DFT results

1. ZrVCrTl in F4̄3m: r2SCAN+rVV10 average volume per atom 18.2 Å³/atom
2. Hf₂ZrGeO₈ in I4̄2m: evGW0 computed bandgap 6.76 eV
3. KF in Pm-3m: r²SCAN average volume per atom 16.2 Å³/atom [experimental value: KF (Fm-3m): volume 19.11 Å³/atom (diffraction)]
4. TlAuF₆ in R3̄m: r²SCAN density 6.70 g/cc, energy above the convex hull of competing phases 199 meV/atom, E_coh 2.75 eV per atom
5. CsFeO2 in Fd-3m: r2SCAN+U fit to orders, Monte Carlo T_N (fit to magnetic configurations) 946 K
6. SrYFe₂O₅ in P4/mmm: r²SCAN density 5.55 g/cc, energy above the convex hull of competing phases 45 meV/atom, E_coh 5.82 eV per atom
7. NaMnTiI6 in P312, double counting: following, kelvin: 600: PBEsol+DMFT at 600 K proportion of states on the magnetic ions at that gap's poorer edge 85 %
8. Bi₂FeAlO₆ in P2₁/c: r2SCAN+U formation energy from the elements -1.91 eV per atom
9. Li₂Mg₅Ni₃O₁₀ in P1̄: r²SCAN computed min. direct gap 0.61 eV
10. TaVH₂Se₄ in P6̄m2: r²SCAN formation energy from the elements -0.70 eV per atom
11. La₂Ti₂Sb₂O₃ in I4/mmm: r²SCAN (remark: the magnetic order is undecided) maximum local magnetic moment 0.39 μ_B, magnetisation μ_0M 0.08 T, absolute value of the spin polarization at E_F 9 %, magnetic energy difference ΔE = E_other − E_FM (lowest-energy other order) 0.2 meV per magnetic atom
12. ThSe in Fm3̄m: r²SCAN B_0 107 GPa [experimental value: bulk modulus 125 GPa]
13. MgV₂O₆ in I4/mmm: GGA-PBE average volume per atom 28.2 Å³/atom [experimental value: MgV2O6 (C2/m): volume 11.28 Å³/atom (diffraction)]
14. Rb₂TiMoF₆ in Fm3̄m: GGA-PBE magnetic moment per atom 0.00 μB/atom
15. Mg₃Co₅B₂ in Pbam: r²SCAN maximum local magnetic moment 1.36 μ_B, magnetisation μ_0M 0.00 T, absolute value of the spin polarization at E_F 0.0 %
16. BC₆ in R3̄m: r²SCAN G-modulus 351 GPa, Young's modulus (Y) 811 GPa
17. Th₇Fe₃ in P6₃mc: r²SCAN density 11.77 g/cc, energy above the convex hull of competing phases 74 meV/atom, E_coh 5.48 eV per atom, total DOS at the Fermi energy 1.03 per eV per atom
18. AgPdCrF6 in R3: r2SCAN+U+rVV10 density 5.17 g/cc, energy above the convex hull of competing phases 47 meV/atom
19. ScOsSi in P6̄2m: GGA-PBE formation energy from the elements -0.81 eV per atom
20. TiVMn in Cmcm, double counting: fixed, kelvin: 600: PBEsol+DMFT at 600 K with a fixed double counting smaller of the magnetic-ion shares of the valence and conduction band edge states in DMFT, taken as 0 when no gap exists or a wide band sets it 0.0 %, site-averaged persistent magnetic moment μ_Mn in DMFT 0.3 μ_B
21. VCoSbAs in P3m1: r²SCAN average volume per atom 16.9 Å³/atom
22. BaBeSn2S6 in P1: HSE computed bandgap 2.93 eV
23. Sr₂GeN₂ in Cmce: r2SCAN+rVV10 G-modulus 40 GPa, Young's modulus (Y) 100 GPa
24. Zr₂Ti₃ZnSb₃ in P6₃/mcm: GGA-PBE average volume per atom 19.4 Å³/atom